{"compound": "BeHgGe2As4", "space_group": "Fmm2", "method": "PET-OMAD-S (machine-learned potential)", "V/N [Å^3/atom]": 22.1}
{"compound": "ordered CoGa0.75Al0.25", "space_group": "R-3m, rhombohedral", "system": "at 3 GPa", "method": "HSEsol", "computed VBM–CBM gap [eV]": 0.00}
{"compound": "C18H10F2N2S4", "space_group": "P-1, triclinic", "method": "optB88-vdW", "computed VBM–CBM gap [eV]": 0.00}
{"compound": "RbZn4As3", "space_group": "P4/mmm, tetragonal", "system": "-0.5% (001) biaxial strain", "method": "DFT-PBEsol", "lattice parameter a [Å]": 4.114, "c-axis lattice parameter [Å]": 10.26, "volumetric mass density [g/cc]": 5.470, "mean nearest-neighbour distance [Å]": 2.641, "minimum first-shell distance around As [Å]": 2.485, "largest As–ligand distance in the first coordination shell [Å]": 2.620, "measured": "unstrained RbZn4As3 (P4/mmm): a = 4.171, c = 10.355 Å (200 K, diffraction)"}
{"compound": "BaIn4Sb2", "space_group": "C2/m, monoclinic", "method": "PET-OMAD-S (machine-learned potential)", "lowest optical phonon frequency at Γ (imaginary shown as negative) [1/cm]": 26.51}
{"compound": "SnZrMoSe6", "space_group": "P3m1, trigonal", "method": "PBEsol+DMFT", "max. long-lived d moment (PM state) [μB]": 0.634, "largest instantaneous d-shell magnetic moment [μB]": 1.998, "effective mass enhancement": 1.499}
{"compound": "Y3As2Bi", "space_group": "P-3m1, trigonal", "system": "ordered P-3m1 structure with 17% unlike-atom pairs", "method": "DFT-r2SCAN", "DOS near E_F (about ±0.4 eV) [states/eV per atom]": 0.137, "E − E(P-3m1 order, 33% unlike pairs) [meV per atom]": -1.610}
{"compound": "SnTaMoS6", "space_group": "P3m1", "system": "at 1.5 GPa", "method": "r2SCAN+rVV10", "volumetric change [%]": -3.469}
{"compound": "GaBr2I", "space_group": "C2/m", "system": "on the lattice of ScBr2I", "method": "HSE06+D3", "computed VBM–CBM gap [eV]": 2.62}
{"compound": "CoNi4Al5", "space_group": "P3m1, trigonal", "system": "biaxially strained by -3.6% in the (0001) plane, cell otherwise fixed", "method": "MACE-MPA-0 (machine-learned potential)", "strain-induced change in total energy [meV per atom]": 34.77, "half-trace of the in-plane stress tensor (compression negative) [GPa]": -13.24}
{"compound": "C10H16N2O2", "space_group": "P-1, triclinic", "system": "at 1 GPa", "method": "rVV10", "remark": "doubtful: the cell isn't fully relaxed", "lowest optical phonon frequency at Γ (imaginary shown as negative) [1/cm]": 76.06}
{"compound": "Ga5Al2N7", "space_group": "Imm2, orthorhombic", "system": "ordered Imm2 structure with 48% unlike-atom pairs", "method": "DFT-r2SCAN", "V/N [Å^3/atom]": 11.1}